WMoS2Te2 (space group P-6m2), under uniaxial strain of -4.5% in the [1-100] direction / rev-vdW-DF2 (remark: without LO-TO splitting) / maximum zone-center phonon frequency (no LO-TO splitting): 405 cm⁻¹
fluorite-type Al2Cu (space group Fm-3m) / PBEsol+D3(BJ) / N(E) within ~0.2 eV of E_F: 0.275 states/eV per atom / mean Fermi velocity ⟨v_F⟩: 11.51 10⁵ m/s
TaNb2CN2 (space group Imm2), -1.5% isotropic strain within the (001) plane / DFT-r2SCAN / lattice parameter a: 3.072 Å / lattice constant b: 4.322 Å / c-axis length: 9.768 Å / calculated density: 10.42 g/cm3 / average nearest-neighbor distance: 2.146 Å / distance from carbon to the closest atom in its first coordination shell: 2.112 Å
wurtzite AlN (space group P63mc), at 3 GPa / PBE+D3(BJ) / calculated E_gap: 4.26 eV; vs experiment: AlN (wurtzite, P63mc) at ambient pressure: band gap = 6.2 eV (298 K)
2H-SiC (space group P6_3mc) / non-SCC DFTB (tight binding) / E − E(R3m): 11.05 meV per atom
Cs3KRb2Cl3Br3 (space group Cmm2), +1.2% biaxial strain in the (010) plane / DFT-PBE / cell volume per atom: 37.0 A^3/atom
Ge4SSe3 (space group Pm), under uniaxial strain of -1.5% in the [010] direction / HSE06@PBE (remark: doubtful: the step to a band edge, which was taken from another method's bands, may not hold here) / calculated minimum vertical band gap: 1.445 eV
MoSn2S6 (space group C2/m), -2.4% isotropic strain within the (001) plane / rev-vdW-DF2 / cell volume per atom: 20.7 A^3/atom
In4S3Te3 (space group Cm), -1% isotropic strain within the (100) plane / PBE+D3(BJ) / cell volume per atom: 26.5 A^3/atom
MgCd3 (space group Pm-3m) / DFT-PBE / bulk elastic modulus: 43 GPa; vs experiment: MgCd3 (P63/mmc): bulk modulus = 40.1 GPa (Voigt average from measured stiffnesses)
BAlN2 (space group P3m1) / GW (G0W0 from PBE) / calculated minimum vertical band gap: 6.634 eV
KLiBrI (space group R3m), at p = 1.5 GPa / DFT-PBEsol (remark: doubtful) / hole effective mass (harmonic mean over directions): 0.807 m₀
ilmenite-type MnGeO3 (space group R-3) / DFT-r2SCAN / effective mass of electrons: 0.33 m₀
stishovite (SiO2) / DFT-PBE / lattice parameter a: 4.228 Å / c-axis length: 2.689 Å / calculated density: 4.152 g/cm3 / average nearest-neighbor distance: 1.772 Å; vs experiment: a = 4.179, c = 2.665 Å (diffraction), density = 4.29 g/cm³ (stishovite, quenched, zero pressure)
HgSc2S4 (space group P-42m) / DFT-PBE / cell volume per atom: 27.1 A^3/atom
V2Pt3SSe9 (space group P3m1) / PBE+D3(BJ) / lattice parameter a: 3.648 Å / c-axis length: 25.79 Å / calculated density: 7.988 g/cm3 / average nearest-neighbor distance: 2.500 Å / distance from platinum to the closest atom in its first coordination shell: 2.497 Å / longest Pt–neighbour distance in the first coordination sphere: 2.505 Å